First-principles data

At the vdW-DF3-opt2 level, B6La (space group Pm-3m) shows an average volume per atom of 10.1 Å3/atom. As measured, it has a volume of 10.26 Å³/atom (diffraction). At the LAK level, tetragonal AuCsI3 perovskite shows an average volume per atom of 45.0 Å3/atom. Measurements on it find a volume of 41.49 Å³/atom (297 K, diffraction). According to PBE+D3, Ba2NbO6Tb (space group I4/m) has an average volume per atom of 15.2 Å3/atom. When it is measured, the volume is 15.19 Å³/atom (diffraction). According to BLYP, Br2Zn (space group I41/acd) (remark: it relaxed far from the starting structure) has an average volume per atom of 43.9 Å3/atom. Experiment gives Br2Zn (I41/acd) a volume of 29.42 Å³/atom (diffraction). According to rev-vdW-DF2, Re2P (space group Pnma) has an average volume per atom of 13.8 Å3/atom. As measured, it has a volume of 13.62 Å³/atom (diffraction). At the r2SCAN+rVV10 level, spinel LiO4Ti2 shows an average volume per atom of 10.4 Å3/atom. Experimentally, it has a volume of 10.55 Å³/atom (diffraction). According to r2SCAN0, Au2Zr (space group I4/mmm) has an average volume per atom of 18.5 Å3/atom. At the RPBE level, hexagonal close-packed Tb shows an average volume per atom of 34.0 Å3/atom. Experiment gives it a volume of 32.13 Å³/atom (diffraction). According to BEEF-vdW, Heusler Co2MnSi (space group Fm-3m) has an average volume per atom of 11.2 Å3/atom. As measured, it has a volume of 11.09 Å³/atom (diffraction). At the rev-vdW-DF2 level, CsCuS6 (space group P-1) shows an average volume per atom of 25.0 Å3/atom. In the lab, it shows a volume of 25.24 Å³/atom (diffraction). At the AM05 level, D022 Ni3V shows an average volume per atom of 10.7 Å3/atom. Experimentally, it has a volume of 11.14 Å³/atom (diffraction). At the B3LYP level, A15 Nb3Sn (space group Pm-3n) shows an average volume per atom of 19.1 Å3/atom. In experiments on it, the volume is 18.49 Å³/atom (diffraction).